ZnSiN2 [I-42d] by DFT-PBEsol -> theoretical bandgap 3.23 eV
GaTe [Cm] by DFT (LDA) -> atomic volume 29.2 Å3/atom; vs experimental value: GaTe (C2/m): volume = 29.94 Å³/atom (diffraction)
tetragonal CaFH2Rb [P4/mmm], +1.6% strain applied along the [100] axis by N12 -> lowest zone-center optical phonon frequency (negative if imaginary) 59.95 cm^-1, mean high-frequency relative permittivity 2.741, mean long-wavelength refractive index 1.656
trigonal S9Sn4TeZr [P3m1] by rVV10 -> lowest zone-center optical phonon frequency (negative if imaginary) 13.46 cm^-1
CuAlTe2 [I-42d], -1.6% biaxial strain in the (001) plane by PBEsol+D3 -> atomic volume 26.2 Å3/atom
monoclinic barium erbium oxide (Ba2Er2O5) [C2/m], +2.25% equibiaxial strain in (010), other strain components zero by DFT-r2SCAN -> maximum local spin moment 2.926 μ_B
Ta2PtPd [Cmmm], +0.5% biaxial strain in the (001) plane by HSEsol -> density of states N(E) averaged over approximately EF ± 0.2 eV 0.463 states/eV per atom, average Fermi velocity 6.829 10⁵ m/s, strain-induced change in total energy 1.251 meV/atom, mean in-plane stress (negative in compression) 2.757 GPa
trigonal ordered Mg0.25Cd0.75S [P3m1], +3% [0001] uniaxial strain, lateral dimensions fixed by DFT-PBEsol (remark: doubtful) -> static dielectric constant ε0 9.1
monoclinic HS2Sb [C2/m] by rVV10 (remark: doubtful) -> hole effective mass (harmonic mean over directions) 1.030 m_e
hexagonal intermetallic HfPt2Ga [P6_3/mmc], +1.5% isotropic strain within the (11-20) plane by DFT-PBEsol -> density of states N(E) averaged over approximately EF ± 0.2 eV 0.425 states/eV per atom, strain-induced change in total energy 6.720 meV/atom, mean in-plane stress (negative in compression) 4.184 GPa
orthorhombic vanadium tantalum niobium carbide (VTaNbC3) [Imm2] by DFT-HSE06 -> density of states N(E) averaged over approximately EF ± 0.2 eV 0.350 states/eV per atom
rhombohedral beryllium cadmium telluride (BeCd5Te6) [R3] by MACE-MPA-0+D3(BJ) (machine-learned potential) (remark: without LO-TO splitting) -> highest-frequency Γ mode without LO–TO splitting 432 cm^-1
tetragonal intermetallic Ca3MgCu2 [P4/mmm], +0.5% isotropic strain within the (100) plane by DFT-HSE06 -> lowest zone-center optical phonon frequency (negative if imaginary) 65.87 cm^-1
Li2AcInSe3S [Cm] by DFT-PBEsol -> static dielectric constant ε0 15.4
triclinic Al2CdN8P2Zn3 [P1] by DFT-r2SCAN (remark: without LO-TO splitting) -> highest-frequency Γ mode without LO–TO splitting 963 cm^-1
rhombohedral Al2As3Ga2Sb [R3m] by PET-OMAD-S (machine-learned potential) -> Voigt–Reuss–Hill shear modulus 33.92 GPa, VRH Young's modulus 85.37 GPa, C11 109.7 GPa, C12 35.66 GPa, C13 29.50 GPa, C33 121.7 GPa
RbN3 [P4/mmm] by SCAN -> atomic volume 19.2 Å3/atom
cubic intermetallic TaAlPt4 [F-43m] by DFT-r2SCAN -> crystal density 16.66 g/cc, mean nearest-neighbor separation 2.738 Å, cell length a 7.331 Å, ⟨d⟩ from the Pt site to its 6 NNs 2.592 Å
hcp Ag [P6_3/mmc] by r²SCAN+SOC -> atomic volume 17.3 Å3/atom; vs experimental value: volume = 17.81 Å³/atom (diffraction)
rhombohedral rubidium platinum selenide (RbPt2Se3) [R-3m] by DFT-PBEsol -> lowest zone-center optical phonon frequency (negative if imaginary) 39.96 cm^-1, average κL at 300 K 1.968 W/mK, κph(300 K) perpendicular to the c axis 2.767 W/mK, lattice contribution to the c-axis thermal conductivity at 300 K 0.372 W/mK, mean phonon thermal conductivity κph at 300 K, excluding phonon-isotope scattering 2.039 W/mK
trigonal Be3Mg3Se4Te2 [P3m1] by DFT-r2SCAN -> hole effective mass (harmonic mean over directions) 0.488 m_e
hexagonal Br2IIn [P6_3/mmc] by HISS -> atomic volume 49.3 Å3/atom
Ag5Cu3 [P4/mmm], +0.75% uniaxial strain along [110] by DFT-r2SCAN -> atomic volume 15.1 Å3/atom
Ba2Bi2S5 [C2/m] by r²SCAN+D3(BJ)-ATM -> electron band mass 0.37 m_e
cubic barium strontium gold arsenide (BaSrAuAs) [F-43m] by EV93 -> hole effective mass (harmonic mean over directions) 0.240 m_e
cubic intermetallic ZnCu7 [Fm-3m] by PET-OMat-S (machine-learned potential) -> formation energy from the elements -0.03 eV per atom
CdSb2 [I4122] by DFT-PBEsol -> bulk modulus B 36 GPa
monoclinic BF2 [P2_1/c], under 2 GPa pressure by HSE06+D3 (remark: doubtful: it relaxed to a cell whose proportions differ from the given one's by over 8%; without LO-TO splitting) -> highest-frequency Γ mode without LO–TO splitting 1439 cm^-1
hexagonal BaCdOSe [P6_3mc], +1.5% isotropic strain within the (0001) plane by DFT (LDA) -> static dielectric constant ε0 11.8
rhombohedral As2In5NP2 [R3m], under 1 GPa pressure by DFT-r2SCAN -> cell length a 4.090 Å, unit cell dimension c 50.37 Å, crystal density 5.461 g/cc, mean nearest-neighbor separation 2.453 Å, shortest In nearest-neighbour distance 2.158 Å, longest In–neighbour distance in the first coordination sphere 2.617 Å
tetragonal intermetallic VIr2Rh [P4/mmm], -1% isotropic strain within the (110) plane by DFT-r2SCAN (remark: without LO-TO splitting) -> highest-frequency Γ mode without LO–TO splitting 234 cm^-1
Ti3ZnC [Pm-3m] by DFT-HSE06 -> formation energy from the elements -0.58 eV per atom